Calculated properties

* SbBSe in R-3m, +3% biaxial strain in the (0001) plane: r²SCAN+rVV10 relative change in the (0001) interplanar spacing -1.294 %
* C4Cl4S3 in P-1, at 3 GPa: HSE06+D3(BJ) average volume per atom 17.6 Å³/atom [lab value: C4Cl4S3 (P-1) at ambient pressure: volume = 21.18 Å³/atom (180 K, diffraction)]
* PbTa3 in No. 121, under biaxial strain of -4.5% in the (110) plane, other dimensions fixed: GGA-PBEsol average DOS within approximately ±0.4 eV of the Fermi level 0.647 states/eV per atom, strain-induced change in total energy 97.52 meV/atom, mean in-plane stress (negative in compression) -18.94 GPa
* S2Se2SnV in No. 164: rev-vdW-DF2 average DOS within approximately ±0.2 eV of the Fermi level 0.293 states/eV per atom, near-EF spin polarization 69.69 %, largest single-site spin moment (m_max) 1.147 μB
* In3LaMgPt in No. 51, (001) in-plane biaxial strain of -4.5%: vdW-DF-C09 average DOS within approximately ±0.4 eV of the Fermi level 0.359 states/eV per atom
* Ca8Co in Fm-3m: PET-OMat-S (machine-learned potential) average volume per atom 37.9 Å³/atom
* chalcopyrite AgAlS2, 1 GPa: vdW-DF-cx calculated smallest valence-to-conduction band gap at the same k-point 2.082 eV [lab value: AgAlS2 (chalcopyrite, I-42d) at ambient pressure: band gap = 3.13 eV]
* AlCa2GaN2 in No. 46: r2SCAN meta-GGA (remark: doubtful) average DOS within approximately ±0.4 eV of the Fermi level 0.159 states/eV per atom
* Cu2In2Pd in No. 166: HSE06 hybrid DFT calculated E_gap 0.00 eV
* Co4Ir3 in No. 71, 9 GPa: LDA (VWN) average DOS within approximately ±0.2 eV of the Fermi level 1.358 states/eV per atom, near-EF spin polarization 1.07 %, largest single-site spin moment (m_max) 0.781 μB
* MgSc4Al5 in P4/mmm, +1.5% biaxial strain in the (001) plane: r2SCAN meta-GGA unit-cell edge length a 3.238 Å, unit-cell edge length c 18.36 Å, ρ 2.924 g/cm3, average nearest-neighbor distance ⟨dNN⟩ 2.926 Å, minimum first-shell distance around Mg 2.871 Å, maximum first-shell bond length around magnesium 3.238 Å
* MnO4Rb3 in No. 121: GGA-PBEsol average volume per atom 20.4 Å³/atom
* Au2MnPd6 in No. 12: MACE-MPA-0 (machine-learned potential) ΔEf -0.15 eV atom⁻¹
* Cd3HgS4 in No. 160, under biaxial strain of +3% in the (11-20) plane, other dimensions fixed: r2SCAN meta-GGA average nearest-neighbor distance ⟨dNN⟩ 2.598 Å, minimum first-shell distance around Hg 2.615 Å, maximum first-shell bond length around mercury 2.623 Å
* C3Hf3NZr in No. 38: GGA-PBEsol average DOS within approximately ±0.2 eV of the Fermi level 0.179 states/eV per atom
* C4H4FN3O in No. 14: SCAN harmonic average of the effective mass of holes over crystal directions 2.969 m₀
* AgCo2Ti in No. 123: HSE06 hybrid DFT (remark: doubtful) calculated E_gap 0.00 eV
* BaBi2Ir in No. 63: GGA-PBEsol average DOS within approximately ±0.2 eV of the Fermi level 0.493 states/eV per atom
* InAlNSb in P21/m: GGA-PBEsol ρ 6.141 g/cm3, average nearest-neighbor distance ⟨dNN⟩ 2.285 Å, unit-cell edge length a 3.620 Å, cell parameter along the b axis 4.099 Å, unit-cell edge length c 10.27 Å, interaxial angle β in the conventional cell 100.1 °
* MgPb4SSe4 in No. 87: HSE06 hybrid DFT (remark: doubtful: the k-points may have missed a band edge, or a crossing of bands) calculated smallest valence-to-conduction band gap at the same k-point 1.509 eV
* YTa7O19 in P-6c2, +0.5% biaxial strain in the (0001) plane: r2SCAN meta-GGA unit-cell edge length a 6.242 Å, unit-cell edge length c 19.85 Å, ρ 8.227 g/cm3, average nearest-neighbor distance ⟨dNN⟩ 1.984 Å, minimum first-shell distance around Y 2.395 Å, maximum first-shell bond length around yttrium 2.614 Å
* TiPtTe4 in P2/m, at 1.5 GPa: DFT-LDA average DOS within approximately ±0.2 eV of the Fermi level 0.645 states/eV per atom
* As2CuO6 in No. 2, uniaxially strained by -2.4% along [010]: rev-vdW-DF2 largest single-site spin moment (m_max) 0.567 μB, strain-induced change in total energy 3.610 meV/atom, uniaxial tensile stress (negative in compression) -3.252 GPa
* Ni3Zn in No. 139: SevenNet-l3i5 (machine-learned potential) average volume per atom 11.4 Å³/atom